DFT results

cubic SrF2 (Fm-3m) by AM05 (remark: without LO-TO splitting) => top optical phonon 276 cm-1; vs measured: highest zone-centre phonon = 383 cm⁻¹ (fluorite, 300 K)
HfSe2, ultrathin sheet by DFT-PBE (remark: without LO-TO splitting) => top optical phonon 226 cm-1
Ga7N2P3As2 (Imm2) by GFN1-xTB (tight binding) (remark: without LO-TO splitting) => top optical phonon 386 cm-1
AlNbO4 (No. 115) by DFT-PBE (remark: without LO-TO splitting) => top optical phonon 709 cm-1
TaVS5 (No. 107) by PET-MAD-S 1.6 (machine-learned potential) (remark: without LO-TO splitting) => top optical phonon 467 cm-1
SiC (No. 51) by PET-OMAD-S (machine-learned potential) (remark: doubtful: it relaxed to a cell whose proportions differ from the given one's by over 8%; without LO-TO splitting) => top optical phonon 935 cm-1; vs measured: SiC (3C (zinc blende), F-43m): highest zone-centre phonon = 797.5 cm⁻¹ (292 K, FTIR reflectance)
TlI, sheet, +1% biaxial strain in its plane by DFT-PBEsol (remark: without LO-TO splitting) => top optical phonon 92 cm-1
hcp Co (No. 194), (0001) biaxial strain, ε_∥ = +2.4%, ε_⊥ = 0 by PET-OMat-S (machine-learned potential) (remark: without LO-TO splitting) => top optical phonon 249 cm-1
Al4P2AsSb (No. 25), under an applied pressure of 2 GPa by GFN1-xTB (tight binding) (remark: without LO-TO splitting) => top optical phonon 434 cm-1
LiRhAl2 (No. 225), under biaxial strain of +2% in the (001) plane by PET-OMat-S (machine-learned potential) (remark: without LO-TO splitting) => top optical phonon 436 cm-1
Zn2Ga2O5 (No. 194) by SevenNet-0 (machine-learned potential) (remark: without LO-TO splitting) => top optical phonon 626 cm-1
GeSi3 (P2/m), +0.5% uniaxial strain along [100] by DFT-PBE (remark: without LO-TO splitting) => top optical phonon 485 cm-1; vs measured: Si0.75Ge0.25 (diamond-type random alloy, Fd-3m): highest zone-centre phonon = 502 cm⁻¹ (film, 300 K, Raman scattering)
ordered Hf0.5Zr0.5Se2, ultrathin sheet, ε = +3% along the shortest lattice translation, zero transverse strain by PET-MAD-S 1.6 (machine-learned potential) (remark: without LO-TO splitting) => top optical phonon 234 cm-1
InGaPSb (No. 25), under biaxial strain of -2.4% in the (001) plane by DFT (LDA) (remark: without LO-TO splitting) => top optical phonon 324 cm-1
HgBr2 (P42/nmc), -1% biaxial strain in the (001) plane by r2SCAN+D3(BJ) (remark: without LO-TO splitting) => top optical phonon 168 cm-1
CuZn (No. 221), in the AuZn lattice by PET-OMat-S (machine-learned potential) (remark: without LO-TO splitting) => top optical phonon 103 cm-1
WMoSe3Te (No. 156), (0001) biaxial strain, ε_∥ = +1.6%, ε_⊥ = 0 by rev-vdW-DF2 (remark: without LO-TO splitting) => top optical phonon 331 cm-1
θ-Al2O3 (C2/m), +2% uniaxial strain along [001], other dimensions held by DFT-PBEsol (remark: without LO-TO splitting) => top optical phonon 789 cm-1; vs measured: unstrained Al2O3 (corundum, R-3c): highest zone-centre phonon = 751 cm⁻¹ (ceramic, Raman backscattering)
zinc-blende GaSb by DFT-PBE (remark: without LO-TO splitting) => top optical phonon 218 cm-1; vs measured: highest zone-centre phonon = 226 cm⁻¹ (by Raman scattering, on a bulk sample)
ZrSn3S8 (No. 166), uniaxially strained by +0.8% along [0001] by PET-OMat-S (machine-learned potential) (remark: without LO-TO splitting) => top optical phonon 311 cm-1
ScGa4AlN6 (No. 156) by PET-OMAD-S (machine-learned potential) (remark: without LO-TO splitting) => top optical phonon 748 cm-1
zinc-blende CdTe (No. 216), uniaxially strained by -1% along [111] by DFT-PBE (remark: without LO-TO splitting) => top optical phonon 132 cm-1; vs measured: unstrained CdTe (F-43m): highest zone-centre phonon = 141 cm⁻¹ (Raman scattering)
NaCuSe (No. 129) by DFT-PBEsol (remark: without LO-TO splitting) => top optical phonon 189 cm-1
In2Ga3AlSb6 (No. 156) by DFT (r2SCAN) (remark: without LO-TO splitting) => top optical phonon 316 cm-1
beta-LiAl (No. 227), under biaxial strain of -0.75% in the (001) plane by SevenNet-l3i5 (machine-learned potential) (remark: without LO-TO splitting) => top optical phonon 380 cm-1
chalcopyrite ZnGeAs2, -3% strain along the [001] axis, no transverse cell relaxation by CHGNet 0.3.0 (machine-learned potential) (remark: without LO-TO splitting) => top optical phonon 169 cm-1; vs measured: unstrained ZnGeAs2 (I-42d): highest zone-centre phonon = 276 cm⁻¹ (room-temperature micro-Raman)
NbP (I41md), +1.5% biaxial strain in the (100) plane by DFT-PBEsol (remark: without LO-TO splitting) => top optical phonon 384 cm-1; vs measured: unstrained NbP (non-centrosymmetric body-centred tetragonal (NbAs type), I41md): highest zone-centre phonon = 389.2 cm⁻¹ (single crystal, 300 K, polarized micro-Raman)
ScYN2 (No. 12) by PET-OMat-S (machine-learned potential) (remark: without LO-TO splitting) => top optical phonon 594 cm-1
Cd3HgZnTe5 (Cm) by Stillinger-Weber (force field) (remark: without LO-TO splitting) => top optical phonon 257 cm-1
Ba2Si3 (Imm2) by DFT-PBE (remark: without LO-TO splitting) => top optical phonon 418 cm-1
Pt7Au (No. 225) by PET-OMAD-S (machine-learned potential) (remark: without LO-TO splitting) => top optical phonon 198 cm-1
CuSnO2 (No. 99) by DFT (LDA) (remark: without LO-TO splitting) => top optical phonon 565 cm-1